Calculated properties

Formula & Space group & System & Theory & Remark & Result & experiment \\
\hline
orthorhombic FeCo$_3$Ag & Cmcm, #63 & in the FePd$_3$Ag lattice & PBEsol & - & magnetic moment 1.6 μB per atom & - \\
monoclinic C$_4$H$_{10}$F$_4$GeS$_2$ & P2$_1$/c, #14 & at p = 4.5 GPa & rVV10 & - & theoretical smallest direct gap 4.174 eV & - \\
monoclinic Ti$_2$W$_5$ & C2/m, #12 & - & PET-OMat-S (machine-learned potential) & - & lowest optical phonon at the zone centre (negative if imaginary) 109.0 cm⁻¹ & - \\
monoclinic RuInS$_4$ & P2$_1$/c, #14 & - & r2SCAN & - & volume 19 Å³ per atom & - \\
hexagonal Ti$_2$CSb & P6$_3$/mmc, #194 & - & PBEsol+DMFT & - & largest lasting moment of a d shell in the paramagnet 0.107 μB; largest instantaneous moment of a d shell 1.582 μB; mass enhancement of the quasiparticles 1.116 & - \\
tetragonal Pd$_5$InSb & P4/mmm, #123 & - & r2SCAN & - & density of states within about 0.2 eV of the Fermi level 0.189 states/eV per atom & - \\
Mg4WTe3O16 & C2 & -2% biaxial strain in the (001) plane & PBEsol & - & energy relative to the unstrained cell 7.985 meV/atom; mean in-plane stress, positive in tension -5.668 GPa & - \\
Cr2B & I4/mcm & at 1.5 GPa & LDA & - & volume 9 Å³ per atom & Cr2B (I4/mcm) at ambient pressure: volume 9.67 Å³/atom (diffraction) \\
trigonal Mo$_3$Co$_2$NiSi$_3$ & P3m1, #156 & -1% axial strain in the [1$\bar{1}$00] direction & HSE06 & - & volume 14 Å³ per atom & - \\
tetragonal CoSnF$_6$ & I4/m, #87 & spins antiparallel between neighbouring (101) planes & r2SCAN & doubtful: the cells may differ in a second way, such as a distortion that only some of them made, so their differences needn't come from the stated change & energy relative to the ferromagnetic start -626.4 meV per Co atom & - \\
monoclinic YScAlIn$_3$Te$_6$ & C2, #5 & C2 site ordering, fraction of unlike pairs = 47% & PBEsol & - & energy relative to the C2 order with 40% unlike pairs 24.26 meV/atom & - \\
orthorhombic PtCo$_4$Ni$_3$ & Pmm2, #25 & +1% biaxial strain parallel to (010) & r2SCAN & - & magnetic moment 1.3 μB per atom & - \\
tetragonal CoCuSn & I4mm, #107 & at p = 8 GPa & r2SCAN & - & density of states within about 0.2 eV of the Fermi level 0.559 states/eV per atom; mean Fermi velocity 4.261 10⁵ m/s; spin polarisation near the Fermi level -33.60 %; largest spin moment on one atom 0.932 μB & - \\
orthorhombic W$_2$Pt$_2$AgAu & Imma, #74 & - & LDA & doubtful: it includes the strain energy of another functional's geometry & formation energy -0.1 eV per atom & - \\
monoclinic ordered In0.1Ga0.1Al0.8As0.4P0.6 & Pm, no. 6 & +1.5% equibiaxial strain in (001) & PET-OMAD-S (machine-learned potential) & - & energy relative to the unstrained cell 4.832 meV/atom; mean in-plane stress, positive in tension 2.305 GPa & - \\
In4AlP4Sb & Imm2 & at 4 GPa & PBEsol & - & volume 25 Å³ per atom & - \\